[LAK] spinel CdS4Tm2: cell volume per atom = 25.2 A^3/atom
[PBEsol] cassiterite (O2Sn): cell volume per atom = 12.2 A^3/atom; vs experiment: volume 11.92 Å³/atom (diffraction)
[r2SCAN+D3] Heusler GaMn2V (space group Fm-3m): cell volume per atom = 13.6 A^3/atom; vs experiment: volume 14.15 Å³/atom (diffraction)
[r2SCAN+D4] MoPt (space group Pmma): cell volume per atom = 15.0 A^3/atom
[BLYP] Cl2CuO2Sr2 (space group I4/mmm): cell volume per atom = 20.0 A^3/atom; vs experiment: volume 17.63 Å³/atom (diffraction)
[revPBE] delafossite AgInO2 (space group R-3m): cell volume per atom = 15.7 A^3/atom; vs experiment: volume 14.63 Å³/atom (diffraction)
[r2SCAN] Cr2N (space group P-31m): cell volume per atom = 10.3 A^3/atom; vs experiment: volume 9.97 Å³/atom (diffraction)
[PBEsol] galenobismutite (Bi2PbS4): cell volume per atom = 24.4 A^3/atom; vs experiment: volume 24.86 Å³/atom (diffraction)
[LAK] rhombohedral S (space group R-3): cell volume per atom = 25.1 A^3/atom; vs experiment: volume 24.10 Å³/atom (diffraction)
[optB88-vdW] Heusler GaHfPd2: cell volume per atom = 16.5 A^3/atom
[r2SCANh] Th3P4-type La3Te4: cell volume per atom = 32.6 A^3/atom; vs experiment: volume 31.79 Å³/atom (diffraction)
[SCAN] delta-AuSn (space group P63/mmc): cell volume per atom = 22.3 A^3/atom; vs experiment: volume 22.35 Å³/atom (diffraction)